In the lab, unstrained AlAgO2 (P63/mmc) shows a volume of 11.09 Å³/atom (diffraction). When α-AlAgO2 (-1.6% uniaxial strain along [1-100]) is calculated with SOGGA11, the volume is 11.1 Å³/atom.

Experiment gives unstrained MgAl2O4 (Fd-3m) a volume of 9.87 Å³/atom (diffraction). We ran r2SCAN on MgAl2O4 spinel [Fd-3m] (-1.5% biaxial strain in the (110) plane) and found that its volume is 9.2 Å³/atom.

When CuNb6P2 [#189] is calculated with PBEsol, the volume is 15.6 Å³/atom.

We ran PBEsol on Mg4SSe2Te [C222] and found that its volume is 26.8 Å³/atom.